Simulation summary

When PtAuAl (space group Cmme) (superlattice with 2/2 periodicity) is calculated with PET-OMat-S (machine-learned potential), the volume is 16 Å³/atom.
We ran GGA-PBEsol on Cu3Sn (space group P6_3/mmc) and found that its volume is 14 Å³/atom. In experiments on Cu3Sn (Cmcm), the volume is 14.27 Å³/atom (293 K, diffraction).
When EuFCl (space group P4/nmm) is calculated with GGA-PBEsol, the volume is 18 Å³/atom.
We ran TPSS on germanium-III and found that its volume is 21 Å³/atom. In the lab, it shows a volume of 20.45 Å³/atom (diffraction).
When BaSrMg2Co2Ga4 (space group P4/mmm) (superlattice with 2/2 periodicity) is calculated with SOGGA, the volume is 20 Å³/atom.
When SrLaRh (space group Cmcm) is calculated with GGA-PBEsol, the volume is 31 Å³/atom.
We ran MACE-MPA-0 (machine-learned potential) on ScTlCu2O4 (space group P-3m1) (superlattice with 1/1 periodicity) and found that its volume is 14 Å³/atom.
When CoNi3Al2 (space group Cm) is calculated with EAM (force field) (remark: doubtful: it relaxed to a cell whose proportions differ from the given one's by over 8%), the volume is 13 Å³/atom.
We ran r²SCAN on Mn2AlGa (space group P4/mmm) and found that its volume is 13 Å³/atom.
We ran PET-OMat-S (machine-learned potential) on Y4AgAuMg2 (space group P4/nmm) (superlattice with 2/2 periodicity) and found that its volume is 25 Å³/atom.
When LaAuCuGaSn (space group P4/nmm) (superlattice with 1/1 periodicity) is calculated with GGA-PBEsol, the volume is 21 Å³/atom.
When SrNiPtGe (space group P2/c) (superlattice with 2/2 periodicity) is calculated with GGA-PBEsol, the volume is 20 Å³/atom.
When PdSn (space group Pnma) is calculated with HSE, the volume is 19 Å³/atom. In experiments on it, the volume is 18.74 Å³/atom (diffraction).
We ran r²SCAN on NbPtGe (space group Pnma) and found that its volume is 16 Å³/atom.
We ran SevenNet-l3i5 (machine-learned potential) on Mn2Mo2Fe (space group P4/n) (superlattice with 2/2 periodicity) and found that its volume is 13 Å³/atom.
When Nb2Mo4Co3Ru3 (space group Pmm2) (superlattice with 2/2 periodicity) is calculated with GGA-PBEsol, the volume is 14 Å³/atom.
We ran HSE on TaRh2Ni (space group Amm2) and found that its volume is 14 Å³/atom.
We ran HSE on TaWRh4Ni2 (space group Amm2) (superlattice with 3/3 periodicity) and found that its volume is 13 Å³/atom.
We ran optB86b-vdW on MnP-type nickel germanide and found that its volume is 14 Å³/atom. As measured, it has a volume of 13.40 Å³/atom (diffraction).
When Mn4FeCoGe2 (space group P-4m2) (superlattice with 1/1 periodicity) is calculated with GGA-PBEsol (remark: doubtful), the volume is 11 Å³/atom.
We ran PET-OMat-S (machine-learned potential) on Fe3AlSiGe (space group P4/mmm) (1 + 1 superlattice) and found that its volume is 11 Å³/atom.
We ran GGA-PBEsol on NbMoC2 (space group P6_3/mmc) and found that its volume is 11 Å³/atom.
When TiNbPt2Si2 (space group Pmc21) (1 + 1 superlattice) is calculated with GGA-PBEsol, the volume is 15 Å³/atom.
We ran GGA-PBEsol on Fe3Pt4Ni (space group I4/mmm) and found that its volume is 13 Å³/atom.